Crystal  Symmetry  Case  Method  Remark  Result  measured
TaWSe$_3$Te  P3m1  -  OFR2  doubtful: it includes the strain energy of another functional's geometry  heat of formation -0.6 eV/atom  -
CoBiS  Pmn2$_1$  +0.75% (010) biaxial strain  r2SCAN+SOC  -  computed E$_{gap}$ 0.0 eV  -
Li$_3$CoO$_4$  Cmmm  -  PBEsol+DMFT  not the ground state  maximum long-time d-shell magnetic moment in the paramagnetic phase 1.737 μ_B; largest instantaneous d-shell magnetic moment 2.163 μ_B  -
BaSr3Te4  P4/mmm  -  MACE-MPA-0 (machine-learned potential)  -  volume 40 Å3/atom  -
CsKO$_2$Cl  Cm  lattice fixed to that of CsRbO$_2$Cl  r2SCAN  -  lowest zone-centre optic mode frequency (negative when imaginary) 43.16 cm^-1  -
LaFeGe$_3$  I4mm  -1.5% (001) biaxial strain  HSE06  -  lowest zone-centre optic mode frequency (negative when imaginary) 103.7 cm^-1  -
In$_5$NAs$_3$Sb  R3m  pressure: 0.5 GPa  BEEF-vdW  -  volume 28 Å3/atom  -
SnTeS$_4$  P2/m  -  r2SCAN+D3(BJ)  -  volume 24 Å3/atom  -
Fr$_2$TlScCl$_6$  Fm$\bar{3}$m  -  r2SCAN+SOC  -  CBM effective mass 1.41 m₀  -
ScAlWO$_6$  P$\bar{3}$1c  -  r2SCAN  -  volume 10 Å3/atom  -
GeSe (germanium(II) selenide)  Cmcm  -  HSE06  -  N(E) within ~0.2 eV of E$_F$ 0.033 states/eV per atom  -
CuAu$_2$AsSe$_4$  I$\bar{4}$2m  -  optB88-vdW  -  computed E$_{gap}$ 0.0 eV  -
PtTeBr$_2$  P2$_1$/m  -  r2SCAN+rVV10+SOC  -  volume 29 Å3/atom  -
AlGaTe$_3$  Cc  -1% (100) biaxial strain  PBEsol  -  strain energy per atom 1.306 meV/atom; mean biaxial stress (tension positive) -0.701 GPa  -
CsLiSnBr$_4$Cl$_2$  C2  -1% (001) biaxial strain  r2SCAN  -  volume 36 Å3/atom  -
CaAgSeCl  R-3m  -1.5% biaxial strain in the (0001) plane  r2SCAN+D3(BJ)  -  strain energy per atom 2.464 meV/atom; mean biaxial stress (tension positive) -1.115 GPa  -
CoPt$_5$  P$\bar{6}$2m  -  PBEsol  -  density 19.70 g/cm3; mean NN distance 2.709 Å; unit cell dimension a 4.724 Å; unit-cell edge length c 4.509 Å; average distance from the Pt site to its 12 nearest neighbors 2.740 Å  -
MnFeCoNi  I$\bar{4}$m2  -  r2SCAN  doubtful: it relaxed to a cell whose proportions differ from the given one's by over 8%  N(E) within ~0.4 eV of E$_F$ 0.517 states/eV per atom; near-E$_F$ spin polarization -37.46 %; highest spin magnetic moment among all atomic sites 3.607 μ_B; mixing energy relative to Mn$_2$CoNi and Fe$_2$CoNi in the I$\bar{4}$m2 structure -31.98 meV/atom  -
Mn$_6$FeCoNi$_4$  I4/mmm  -  AM05  -  net magnetization 2.0 Bohr magnetons per atom  -
SrZnSi  P6$_3$/mmc  lattice fixed to that of BaZnSi  MS-PBEl  -  N(E) within ~0.2 eV of E$_F$ 0.281 states/eV per atom  -
Ag$_2$Au$_3$Zn  P4/mmm  lattice fixed to that of Ag$_2$Pd$_3$Zn  HSE06  -  N(E) within ~0.2 eV of E$_F$ 0.244 states/eV per atom  -
In4P3As  R3m  -  r2SCAN-L  -  computed E$_{gap}$ 0.5 eV  -
PbO$_2$ (plumbic oxide)  I4/m  -  SOGGA  -  volume 18 Å3/atom  PbO2 (P42/mnm): volume = 13.88 Å³/atom (diffraction)
CsNa$_2$LaI$_6$  R3  -  SevenNet-l3i5+D3(BJ) (machine-learned potential)  -  volume 43 Å3/atom  -
Zn2Pt5Cu  I4/mmm  -  r2SCAN  -  density 16.90 g/cm3; mean NN distance 2.708 Å; unit cell dimension a 5.548 Å; unit-cell edge length c 7.469 Å; average distance from the Zn site to its 12 nearest neighbors 2.730 Å  -
SrNbIr$_2$Al  I$\bar{4}$m2  -  PBEsol  -  volume 20 Å3/atom  -
Mo2RuNi  P4/mmm  -  r2SCAN  -  lowest zone-centre optic mode frequency (negative when imaginary) 143.6 cm^-1  -
Ti$_2$CN  P3m1  -  HISS  -  computed E$_{gap}$ 0.0 eV  -
Ta$_2$Li  P2$_1$/m  pressure: 10 GPa  r2SCAN+SOC  -  volume 16 Å3/atom  -
BaLaO  P4/nmm  -  AM05  -  N(E) within ~0.2 eV of E$_F$ 1.472 states/eV per atom  -
Ba3S2Se  P-3m1  -  HSE06  -  volume 34 Å3/atom  -
BaSrAlTaO$_6$  F$\bar{4}$3m  -  PET-OMAD-S (machine-learned potential)  -  bulk modulus K 172 GPa  -